HSE06+D3 run on AuSCl (P2_1/c) finished: volume per atom = 24.0 Å^3/atom
DFT (r2SCAN) run on Ac2MgO2 (I4/mmm) finished: volume per atom = 28.1 Å^3/atom
rev-vdW-DF2 run on Th2Rh2Hg (P4/mbm) finished: volume per atom = 22.5 Å^3/atom
DFT (r2SCAN) run on Cu2SiTe2S (Cmc2_1) finished: volume per atom = 22.8 Å^3/atom
vdW-DF3-opt2 run on Ta2Te3 (C2/m) finished: volume per atom = 26.1 Å^3/atom [experiment: volume = 25.83 Å³/atom (diffraction)]
hybrid DFT (HSE06) run on Nb3N2 (R-3c) finished: volume per atom = 12.2 Å^3/atom
HSEsol run on Ge5Te6 (R-3m) finished: volume per atom = 26.4 Å^3/atom
DFT (r2SCAN) run on Sn7La3 (Cmmm) finished: volume per atom = 28.9 Å^3/atom [experiment: volume = 28.15 Å³/atom (293 K, diffraction)]
DFT (r2SCAN) run on La3CoZn (C2/m) finished: volume per atom = 26.7 Å^3/atom
DFT (r2SCAN) run on HfY4N4 (I4/m) finished: volume per atom = 15.7 Å^3/atom
hybrid DFT (HSE06) run on Mg2Ge3O8 (P6_3mc) finished: volume per atom = 10.2 Å^3/atom
DFT (r2SCAN) run on SnAgTe2 (P4/mmm) finished: volume per atom = 28.1 Å^3/atom
DFT (r2SCAN) run on PbY3N2 (P63/mmc) finished: volume per atom = 18.9 Å^3/atom
hybrid DFT (HSE06) run on In2CaP2 (P6_3/mmc) finished: volume per atom = 24.8 Å^3/atom [experiment: volume = 24.39 Å³/atom (90 K, diffraction)]
hybrid DFT (HSE06) run on AlCdAgTe3 (C222) finished: volume per atom = 32.3 Å^3/atom
r2SCAN+U run on angelellite (Fe4O11As2) finished: volume per atom = 11.2 Å^3/atom [experiment: volume = 11.08 Å³/atom (diffraction)]
DFT (r2SCAN) run on YCuAs2 (P4/nmm) finished: volume per atom = 18.7 Å^3/atom [experiment: volume = 18.67 Å³/atom (293 K, diffraction)]
r2SCAN+D4 run on YTe5 (Cmcm) finished: volume per atom = 36.5 Å^3/atom
r2SCAN+rVV10 run on TlHgAc (P6_3/mmc) finished: volume per atom = 30.2 Å^3/atom
hybrid DFT (HSE06) run on GaInAsP (R3m) finished: volume per atom = 24.3 Å^3/atom
DFT (r2SCAN) run on double perovskite OsInCa2O6 finished: volume per atom = 12.2 Å^3/atom
r2SCAN+rVV10 run on InNaS2 (R-3m) finished: volume per atom = 20.6 Å^3/atom [experiment: volume = 20.76 Å³/atom (diffraction)]
DFT (r2SCAN) run on AlHf3N (Cmcm) finished: volume per atom = 16.6 Å^3/atom
r2SCAN+rVV10 run on GaInSeS (P-3m1) finished: volume per atom = 25.5 Å^3/atom
r2SCAN+U run on 12R-Mn3CeBa4O12 finished: volume per atom = 14.0 Å^3/atom [experiment: volume = 13.88 Å³/atom (diffraction)]
DFT (r2SCAN) run on AlZnAsS (R3m) finished: volume per atom = 21.6 Å^3/atom
DFT (r2SCAN) run on CuLaBaS3 (Pnma) finished: volume per atom = 23.8 Å^3/atom
DFT (r2SCAN) run on Li2Rb2GeO4 (P-1) finished: volume per atom = 15.0 Å^3/atom
DFT (r2SCAN) run on Ni2CuB (C2/m) finished: volume per atom = 9.5 Å^3/atom
DFT (r2SCAN) run on GaIn2Ba8 (C2/m) finished: volume per atom = 45.9 Å^3/atom
r2SCAN+rVV10 run on CdMg2O3 (Immm) finished: volume per atom = 10.6 Å^3/atom
rev-vdW-DF2 run on D023 hafnium trialuminide (I4/mmm) finished: volume per atom = 17.0 Å^3/atom